{"formula": "Zn3S2Se", "sg": "Imm2", "xc": "DFT-r2SCAN", "volume per atom [A^3/atom]": 20.6}
{"formula": "LaCrO3", "sg": "R-3c", "experimental value": "volume = 11.79 Å³/atom (diffraction)", "xc": "WC", "remark": "not the ground state", "volume per atom [A^3/atom]": 11.6}
{"formula": "ordered Hf₂.₅Ti₀.₅MoGa₂", "sg": "Cm", "xc": "DFT-r2SCAN", "volume per atom [A^3/atom]": 17.7}
{"formula": "Au₅Ag", "sg": "P6̄m2", "xc": "DFT-r2SCAN", "volume per atom [A^3/atom]": 17.5}
{"formula": "CaYAgTe₃", "sg": "Cmcm", "xc": "PET-OMAD-S+D3(BJ) (machine-learned potential)", "volume per atom [A^3/atom]": 26.6}
{"formula": "Cd₂SrWO₆", "sg": "C2/m", "xc": "SCAN+rVV10", "volume per atom [A^3/atom]": 13.7}
{"formula": "Sc3BiSe4Cl4", "sg": "Cm", "xc": "MACE-MPA-0+D3(BJ) (machine-learned potential)", "volume per atom [A^3/atom]": 26.2}
{"formula": "MgGeF₄", "sg": "Amm2", "xc": "PET-MAD-S 1.6 (machine-learned potential)", "volume per atom [A^3/atom]": 12.0}